According to PET-MAD-S 1.6 (machine-learned potential), potassium hexafluoroarsenate (space group C2/m, #12) has a volume of 15 Å³/atom. When KAsF6 (R-3) is measured, the volume is 14.17 Å³/atom (291 K, diffraction). At the DFT-r2SCAN level, MoSiGe (space group P3_212, #153) (remark: doubtful) shows an extinction coefficient at 589 nm of 2.669. According to r²SCAN+SOC, the TiPSe(0 0 1) surface (space group Immm, #71) (12.0 Å thick film) has a density of states within about 0.2 eV of the Fermi level of 0.401 states/eV per atom. According to WC, La5Bi4Sb (space group Immm, #71) has a density of states within about 0.4 eV of the Fermi level of 0.216 states/eV per atom. According to DFT-r2SCAN, the (110) surface of VSnS4 (space group Imma) (7.4 Å film) has a work function of 5.8 eV. According to PET-OMAD-S+D3(BJ) (machine-learned potential), ScBi3S6 (space group P21/m) has a lowest optical phonon at the zone centre (negative if imaginary) of 17.34 cm⁻¹. At the DFT-r2SCAN level, Al_Hg in cinnabar mercury telluride (1-in-12 replacement) shows a lattice constant a of 4.573 Å, a lattice constant c of 10.54 Å, a mean distance from the doped site to its 2 nearest neighbours of 2.624 Å and a change in volume per atom of -1.307 %. According to vdW-DF-cx, Mo3ReS6Te2 (space group P1, #1) has a density of states within about 0.4 eV of the Fermi level of 0.253 states/eV per atom.